DFT results

According to r²SCAN, the point defect N_O (next to 1 Ti) in Sr3Ti2O6 (I4/mmm, #139) (doped with 3.33% nitrogen) has a lattice parameter a of 3.910 angstrom, a c-axis lattice parameter of 20.11 angstrom, a mean dopant–nearest-neighbour distance of 1.788 angstrom and a volumetric strain based on volume per atom of 0.267 %.
According to PBEsol, SrYCr2O8 (I-4m2) has a lattice parameter a of 7.282 angstrom and a c-axis lattice parameter of 6.265 angstrom.
When HfPtGe (Pnma) is measured, a = 6.604, b = 3.952, c = 7.63 Å (X-ray diffraction, on the paper's own axes). At the r²SCAN level, HfPtGe (Pnma, #62) shows a lattice parameter a of 6.625 angstrom, a b-axis length of 3.955 angstrom and a c-axis lattice parameter of 7.659 angstrom.
At the r²SCAN level, the point defect Hf_Ti (site 2 of 3) in MgTi5Ni6 (C2/m, #12) (site fraction 1/10) shows a lattice parameter a of 7.408 angstrom, a b-axis length of 12.79 angstrom, a c-axis lattice parameter of 4.251 angstrom, an average bond length at the dopant site (8 nearest neighbors) of 2.653 angstrom and a volumetric strain based on volume per atom of 1.728 %.
According to r²SCAN, the point defect Pd_Cu (10-fold site) in Ir2Cu3Al5 (C2/m, #12) (site fraction 1/12) has a lattice parameter a of 11.88 angstrom, a b-axis length of 4.101 angstrom, a c-axis lattice parameter of 7.039 angstrom, an average bond length at the dopant site (10 nearest neighbors) of 2.608 angstrom and a volumetric strain based on volume per atom of 0.583 %.
According to r²SCAN, V substituting for W in WPbO4 (P213) (1 in 4) has a lattice parameter a of 7.295 angstrom, an average bond length at the dopant site (4 nearest neighbors) of 1.723 angstrom and a volumetric strain based on volume per atom of -3.522 %.
According to r2SCAN+rVV10, the point defect Fe_Mo in W3MoS3Se5 (Pm, #6) (site fraction 1/4) has a lattice parameter a of 5.616 angstrom, a b-axis length of 3.262 angstrom, a c-axis lattice parameter of 12.94 angstrom, an average bond length at the dopant site (6 nearest neighbors) of 2.368 angstrom and a volumetric strain based on volume per atom of -0.272 %.
According to r²SCAN, the point defect Mn_Ru in RuSn2 (I4/mcm, #140) (site fraction 1/8) has a lattice parameter a of 6.463 angstrom, a c-axis lattice parameter of 5.699 angstrom, an average bond length at the dopant site (10 nearest neighbors) of 2.864 angstrom and a volumetric strain based on volume per atom of 1.313 %.
At the r²SCAN level, the point defect Ga_Zn in Ba2Zn2AsSbF2 (P4mm, #99) (site fraction 1/8) shows a lattice parameter a of 4.388 angstrom, a c-axis lattice parameter of 9.534 angstrom, an average bond length at the dopant site (8 nearest neighbors) of 2.916 angstrom and a volumetric strain based on volume per atom of 0.587 %.
According to r²SCAN, Zr2Ti3Al (P-62c) has a lattice parameter a of 5.308 angstrom and a c-axis lattice parameter of 9.366 angstrom.
According to r²SCAN, the point defect Pb_Ga (site 2 of 2) in InGaPAs (Cm, #8) (doped with 25% lead) has a lattice parameter a of 13.70 angstrom, a b-axis length of 4.190 angstrom, a c-axis lattice parameter of 7.250 angstrom, an average bond length at the dopant site (4 nearest neighbors) of 2.746 angstrom and a volumetric strain based on volume per atom of 5.513 %.
According to PBEsol, the point defect Tl_Sn in rock salt tin telluride (Fm-3m, #225) (site fraction 1/16) has a lattice parameter a of 6.284 angstrom, an average bond length at the dopant site (6 nearest neighbors) of 3.204 angstrom and a volumetric strain based on volume per atom of -0.299 %.
According to r²SCAN, the point defect Cd_Hg in AgCuHgGeTe4 (I-4, #82) (site fraction 1/5) has a lattice parameter a of 6.329 angstrom, a c-axis lattice parameter of 12.15 angstrom, an average bond length at the dopant site (4 nearest neighbors) of 2.860 angstrom and a volumetric strain based on volume per atom of -0.002 %.
According to PBEsol, MnNi2Cu (I4/mmm, #139) has a lattice parameter a of 3.594 angstrom, a c-axis lattice parameter of 6.826 angstrom, a crystallographic density D_x of 8.885 g cm⁻³, a mean nearest-neighbor separation of 2.478 angstrom and a shortest nearest-neighbor distance of 2.478 angstrom.
According to r²SCAN, the point defect Si_C (site 2 of 2) in RbKPdC2 (P3m1, #156) (site fraction 1/12) has a lattice parameter a of 5.308 angstrom, a c-axis lattice parameter of 5.408 angstrom, a mean dopant–nearest-neighbour distance of 1.655 angstrom and a volumetric strain based on volume per atom of 4.609 %.
According to HSE06, the point defect Se_O (site 5 of 6) in bismuth tetratitanate (Bi2Ti4O11) (P-1, #2) (site fraction 1/22) (remark: doubtful: the cells may differ in a second way, such as a distortion that only some of them made, so their differences needn't come from the stated change) has a lattice parameter a of 14.44 angstrom, a b-axis length of 4.216 angstrom, a c-axis lattice parameter of 10.04 angstrom, an average bond length at the dopant site (3 nearest neighbors) of 2.542 angstrom and a volumetric strain based on volume per atom of 9.583 %.
At the r²SCAN level, the point defect Hg_In in IGZO (InGaZnO4) (R3m, #160) (site fraction 1/4) shows a lattice parameter a of 3.325 angstrom, a c-axis lattice parameter of 25.83 angstrom, an average bond length at the dopant site (6 nearest neighbors) of 2.291 angstrom and a volumetric strain based on volume per atom of 1.122 %.
At the r²SCAN level, Ca8Y (I4/mmm) shows a lattice parameter a of 11.67 angstrom and a c-axis lattice parameter of 5.530 angstrom.
At the r²SCAN level, Ta substituting for Nb in Ba4CaNb3O12 (Im-3m) (1 in 6) shows a lattice parameter a of 8.333 angstrom, an average bond length at the dopant site (6 nearest neighbors) of 2.015 angstrom and a volumetric strain based on volume per atom of 0.064 %.
At the PBEsol level, the point defect As_Ge in YFe2Ge2 (I4/mmm, #139) (doped with 25% arsenic) shows a lattice parameter a of 3.967 angstrom, a c-axis lattice parameter of 9.780 angstrom, an average bond length at the dopant site (5 nearest neighbors) of 2.339 angstrom and a volumetric strain based on volume per atom of -0.499 %.
At the r²SCAN level, the point defect C_N in Ti2RhN (R-3m, #166) (site fraction 1/7) shows a lattice parameter a of 2.947 angstrom, a c-axis lattice parameter of 19.71 angstrom, an average bond length at the dopant site (6 nearest neighbors) of 2.091 angstrom and a volumetric strain based on volume per atom of 0.375 %.
At the r²SCAN level, the point defect Se_Te (site 2 of 2) in Cd2Zn2STe3 (Amm2, #38) (site fraction 1/12) shows a lattice parameter a of 4.351 angstrom, a b-axis length of 8.591 angstrom, a c-axis lattice parameter of 12.35 angstrom, an average bond length at the dopant site (4 nearest neighbors) of 2.577 angstrom and a volumetric strain based on volume per atom of -1.434 %.
According to PBEsol, Ag substituting for Pd in Sr2PdNiAs4 (Pm) (1 in 4) has a lattice parameter a of 4.382 angstrom, a b-axis length of 4.548 angstrom, a c-axis lattice parameter of 8.570 angstrom, an average bond length at the dopant site (5 nearest neighbors) of 2.614 angstrom and a volumetric strain based on volume per atom of 0.830 %.
According to r²SCAN, V11Mo (Immm, #71) has a lattice parameter a of 4.218 angstrom, a b-axis length of 5.991 angstrom and a c-axis lattice parameter of 12.76 angstrom.